Q: What does rVV10 give for C$_{26}$H$_{18}$Se$_2$ (No. 2) (under an applied pressure of 0.5 GPa) (remark: doubtful: the cell isn't fully relaxed)?
A: The calculated minimum direct band gap is 1.815 eV.

Q: What does GW (G₀W₀@r²SCAN) give for Rb$_2$InBiCl$_6$ (No. 225)?
A: The calculated minimum direct band gap is 2.424 eV and the optical transition energy (median) is 6.384 eV.

Task: estimate the HSEsol result for Rb2SrCdAs2 (P-4m2).
Answer: calculated minimum direct band gap 1.086 eV

Q: What does GW (G₀W₀@PBEsol) give for Ca3SnF2 (Cmcm) (at 1 GPa)?
A: The calculated minimum direct band gap is 1.685 eV and the optical transition energy (median) is 3.129 eV.

Q: What does HSE06 give for AgCuAl$_2$Te$_4$ (No. 82)?
A: The calculated minimum direct band gap is 2.075 eV.

Task: estimate the HSE06 result for Pb4Cd2TeSSe4 (C2) (+0.8% biaxial strain in the (100) plane).
Answer: calculated minimum direct band gap 1.203 eV

Q: What does HSE06+D3 give for PS3F (Pc)?
A: The calculated minimum direct band gap is 3.466 eV and the m$_h$* (harmonic average over directions) is 1.372 m0.

Q: What does GW (G₀W₀@r²SCAN) give for ordered Cs$_{0.5}$Rb$_{0.5}$O (No. 15) (lattice parameters set to CsKO$_2$ values)?
A: The calculated minimum direct band gap is 3.954 eV.

Q: What does GW (G₀W₀@r²SCAN) give for Cu$_3$P (No. 221)?
A: The calculated minimum direct band gap is 0.827 eV.

Task: estimate the GLLB-SC result for ScGaAl$_2$O$_6$ (No. 164).
Answer: calculated minimum direct band gap 5.855 eV

Q: What does MS1 give for Na$_2$FeC$_5$N$_6$H$_4$O$_3$ (No. 58) ((001) plane strained biaxially by -1%)?
A: The calculated minimum direct band gap is 2.533 eV.
Measurements on unstrained Na2FeC5N6H4O3 (Pnnm) find an optical gap of 2.5 eV (single crystal, along c, 100 K, polarized absorption).

Task: estimate the r2SCAN result for LiLuO$_2$ (No. 141).
Answer: calculated minimum direct band gap 4.722 eV

Q: What does rVV10 give for C$_{22}$H$_{25}$Br$_2$NO$_2$S$_2$Si (No. 2)?
A: The calculated minimum direct band gap is 1.562 eV.

Task: estimate the HSE06 result for Cd$_2$ZnSe$_2$Te (No. 119).
Answer: calculated minimum direct band gap 1.519 eV

Q: What does sX-LDA give for Al$_6$NP$_4$As (No. 156)?
A: The calculated minimum direct band gap is 0.553 eV.

Q: What does HSE06 give for NaScSn$_2$O$_6$ (No. 146)?
A: The calculated minimum direct band gap is 4.170 eV and the m$_h$* (harmonic average over directions) is 3.188 m0.

Task: estimate the N12-SX result for In$_3$Al$_3$As$_2$Sb$_4$ (No. 156).
Answer: calculated minimum direct band gap 0.299 eV and m$_h$* (harmonic average over directions) 0.171 m0

Q: What does HSE06+D3(BJ) give for InGa3Tl4Se8 (P3m1) (+1% biaxial strain in the (0001) plane)?
A: The calculated minimum direct band gap is 0.316 eV.

Task: estimate the r²SCAN+D3(BJ) result for CH$_3$Br (No. 36).
Answer: calculated minimum direct band gap 5.111 eV

Task: estimate the GW (G₀W₀@r²SCAN) result for Hf2Sn2S7Se (P3m1).
Answer: calculated minimum direct band gap 2.263 eV

Q: What does HSE06 give for BaZrO3 (I4/mcm)?
A: The calculated minimum direct band gap is 4.812 eV and the optical transition energy (median) is 9.909 eV.
Experimentally, BaZrO3 (cubic perovskite, Pm-3m) has a smallest direct gap of 4.86 eV (UV-visible transmittance).

Task: estimate the revM06 result for ZnInGaSe$_3$Te (No. 1) (uniaxial [100] strain of -1.2%).
Answer: calculated minimum direct band gap 3.420 eV

Q: What does r²SCAN+D4 give for In3Ga3NP4As (P1) (-1.5% biaxial strain in the (010) plane)?
A: The calculated minimum direct band gap is 0.754 eV.

Q: What does HSE03 give for BaLi4Sb2 (R-3m) (+4.5% shear strain between [0001] and [11-20])?
A: The calculated minimum direct band gap is 1.502 eV and the optical transition energy (median) is 3.711 eV.